Calculated properties

SrAgCrSe3 (P2_1/m, no. 11) by DFT (r2SCAN) => calculated largest energy gap near the Fermi level 0.428 eV, calculated gap between the highest occupied and lowest unoccupied levels 0.428 eV
Rb2K2HgP2 (R-3m, no. 166), Ag atom occupying a Hg lattice site (Ag_Hg), 1 in every 4 substituted by r²SCAN+rVV10 => calculated largest energy gap near the Fermi level 0.928 eV, calculated gap between the highest occupied and lowest unoccupied levels 0.000 eV
Mo2S3Se (R3m, no. 160), neutral S-on-Se antisite (S_Se) (site 1 of 2), supercell of 36 atoms by HSEsol => calculated largest energy gap near the Fermi level 0.705 eV, calculated gap between the highest occupied and lowest unoccupied levels 0.705 eV [observed: Mo2S3Se (alloy, P63/mmc): optical gap 1.79 eV (1 layer, photoluminescence)]
In7AlP8 (Fmm2, no. 42), neutral O in an interstitial position (O_i), supercell of 32 atoms by r²SCAN+rVV10 => calculated largest energy gap near the Fermi level 1.373 eV, calculated gap between the highest occupied and lowest unoccupied levels 1.373 eV
MgZn3O4 (C2/m, no. 12), Ni atom occupying a Zn lattice site (Ni_Zn) (site 2 of 2), x_Ni = 16.7% by DD-r²SCANH => calculated largest energy gap near the Fermi level 3.481 eV, calculated gap between the highest occupied and lowest unoccupied levels 3.481 eV, total spin moment m_s of the cell 2 μ_B, highest spin moment of any atom 1.785 μ_B [observed: MgZn3O4 (alloy, P63mc): band gap 3.83 eV (film, optical absorption)]
Ba2WO3F4 (Cc), As substituting for O (site 3 of 3), 1 in 12 by hybrid DFT (HSE06) => calculated largest energy gap near the Fermi level 2.129 eV, calculated gap between the highest occupied and lowest unoccupied levels 2.129 eV, total spin moment m_s of the cell 1 μ_B, highest spin moment of any atom 0.469 μ_B
CsPb2Cl5 (Immm, no. 71), neutral missing Cl atom (v_Cl) (4-fold site), supercell of 32 atoms by SCAN+rVV10 => calculated largest energy gap near the Fermi level 2.320 eV, calculated gap between the highest occupied and lowest unoccupied levels 0.689 eV [observed: undoped CsPb2Cl5 (tetragonal layered, I4/mcm): optical gap 4.27 eV (optical absorption)]
Pb3Ti2SnO9 (Pmm2, no. 25) by hybrid DFT (HSE06) => calculated largest energy gap near the Fermi level 3.248 eV, calculated gap between the highest occupied and lowest unoccupied levels 3.248 eV
SiO2 (P1), neutral Fe interstitial, 48-atom cell by r²SCAN+rVV10 (remark: doubtful) => calculated largest energy gap near the Fermi level 1.489 eV [observed: undoped SiO2 (amorphous, fused silica): band gap 9.0 eV (298 K)]
Cd4Zn4S7Te (Pm, no. 6), Al atom occupying a Zn lattice site (Al_Zn) (site 1 of 4), 1 in every 8 substituted by hybrid DFT (HSE06) => calculated largest energy gap near the Fermi level 1.151 eV, calculated gap between the highest occupied and lowest unoccupied levels 0.000 eV
CdZn7S6Se2 (P1, no. 1), P atom occupying a Se lattice site (P_Se) (next to 4 Zn), 1 in every 4 substituted by hybrid DFT (HSE06) => calculated largest energy gap near the Fermi level 2.118 eV, calculated gap between the highest occupied and lowest unoccupied levels 0.000 eV
Ga3Al3P5As (P2) by AM05 => calculated largest energy gap near the Fermi level 1.443 eV, calculated gap between the highest occupied and lowest unoccupied levels 1.443 eV
NaLi2LaBi2 (C2/m), neutral Li vacancy, 24-atom cell by DFT (PBEsol) => calculated largest energy gap near the Fermi level 0.266 eV, calculated gap between the highest occupied and lowest unoccupied levels 0.000 eV
Ag2ZnSiTe4 (I-4, no. 82) by PBEsol+U => calculated largest energy gap near the Fermi level 0.638 eV, calculated gap between the highest occupied and lowest unoccupied levels 0.638 eV
LuCuO3 (Pnma, no. 62) by DD-r²SCANH => calculated largest energy gap near the Fermi level 1.307 eV, calculated gap between the highest occupied and lowest unoccupied levels 1.307 eV
SnSi5C6 (Pmm2, no. 25) by hybrid DFT (HSE06) => calculated largest energy gap near the Fermi level 1.641 eV, calculated gap between the highest occupied and lowest unoccupied levels 1.641 eV
sulphotsumoite (Bi3Te2S), Li atom occupying a Bi lattice site (Li_Bi) (next to 6 Te), 1 in every 18 substituted by hybrid DFT (HSE06) => calculated largest energy gap near the Fermi level 0.316 eV, calculated gap between the highest occupied and lowest unoccupied levels 0.000 eV
In5Ga2PSb6 (R3m) by B3LYP => calculated largest energy gap near the Fermi level 0.226 eV, calculated gap between the highest occupied and lowest unoccupied levels 0.226 eV
ScGaN2 (R-3m, no. 166), neutral missing Sc atom (v_Sc), supercell of 28 atoms by DD-PBE0 (remark: doubtful: the moment doesn't fit the electron count, so bands are partly filled on this k-mesh) => calculated largest energy gap near the Fermi level 1.884 eV, calculated gap between the highest occupied and lowest unoccupied levels 0.000 eV, total spin moment m_s of the cell 2.5 μ_B, highest spin moment of any atom 0.232 μ_B
RbLiSiF6 (P312, no. 149), neutral missing F atom (v_F), supercell of 27 atoms by hybrid DFT (HSE06) => calculated largest energy gap near the Fermi level 5.907 eV, calculated gap between the highest occupied and lowest unoccupied levels 2.418 eV, total spin moment m_s of the cell 1 μ_B, highest spin moment of any atom 0.129 μ_B
ZnAlNO (Pca21) by DFT (PBEsol) => calculated largest energy gap near the Fermi level 2.214 eV, calculated gap between the highest occupied and lowest unoccupied levels 2.214 eV
InGa3Sb4 (R3m, no. 160), neutral In-on-Ga antisite (In_Ga) (site 6 of 6), supercell of 48 atoms by hybrid DFT (HSE06) => calculated largest energy gap near the Fermi level 0.393 eV, calculated gap between the highest occupied and lowest unoccupied levels 0.393 eV [observed: undoped Ga0.75In0.25Sb (alloy, F-43m): band gap 0.5 eV (polycrystal, 300 K, electrical and optical)]
AgC2N3 (Pnma, no. 62), Te atom occupying an Ag lattice site (Te_Ag), 1 in every 8 substituted by DFT (r2SCAN) => calculated largest energy gap near the Fermi level 2.640 eV, calculated gap between the highest occupied and lowest unoccupied levels 0.000 eV
SnPtS2Se2, neutral missing Sn atom (v_Sn) in a sheet, supercell of 36 atoms by r²SCAN+D3(BJ)-ATM => calculated largest energy gap near the Fermi level 0.644 eV, calculated gap between the highest occupied and lowest unoccupied levels 0.644 eV
ScNiAlO4 (Imma) by hybrid DFT (HSE06) (remark: not the ground state) => calculated largest energy gap near the Fermi level 4.600 eV, calculated gap between the highest occupied and lowest unoccupied levels 4.600 eV, highest spin moment of any atom 1.731 μ_B
monoclinic AgCNS, Sb atom occupying a S lattice site (Sb_S), 1 in every 8 substituted by hybrid DFT (HSE06) => calculated largest energy gap near the Fermi level 2.085 eV, calculated gap between the highest occupied and lowest unoccupied levels 0.815 eV, total spin moment m_s of the cell 1 μ_B, highest spin moment of any atom 0.391 μ_B [observed: AgCNS (C2/c): band gap 3.4 eV (powder, nanostructure, diffuse reflectance)]
CaV2O5 (P21/m) by DSH => calculated largest energy gap near the Fermi level 5.251 eV, calculated gap between the highest occupied and lowest unoccupied levels 5.251 eV, highest spin moment of any atom 0.814 μ_B
CdZnSSe (R3m, no. 160), In atom occupying a Cd lattice site (In_Cd) (site 2 of 4), 1 in every 12 substituted by WC => calculated largest energy gap near the Fermi level 0.281 eV, calculated gap between the highest occupied and lowest unoccupied levels 0.000 eV [observed: Cd0.5Zn0.5S0.5Se0.5 (wurtzite, P63mc): band gap 2.45 eV (film, 300 K, optical transmission)]
BaCu3InS4 (Ama2) by HSE12 => calculated largest energy gap near the Fermi level 2.477 eV, calculated gap between the highest occupied and lowest unoccupied levels 2.477 eV [observed: band gap 2.02 eV (UV-vis diffuse reflectance)]
RbLiO (Pnma, no. 62), Se atom occupying an O lattice site (Se_O), 1 in every 8 substituted by hybrid DFT (HSE06) => calculated largest energy gap near the Fermi level 3.377 eV, calculated gap between the highest occupied and lowest unoccupied levels 3.377 eV
LiSrP (P6_3/mmc, no. 194), neutral missing P atom (v_P), supercell of 24 atoms by DFT (PBEsol) (remark: doubtful: the moment doesn't fit the electron count, so bands are partly filled on this k-mesh) => calculated largest energy gap near the Fermi level 0.776 eV, calculated gap between the highest occupied and lowest unoccupied levels 0.000 eV
Y5ErO9 (P31m, no. 157), dopant pair: middle by hybrid DFT (HSE06) (remark: doubtful) => calculated largest energy gap near the Fermi level 5.786 eV, calculated gap between the highest occupied and lowest unoccupied levels 5.786 eV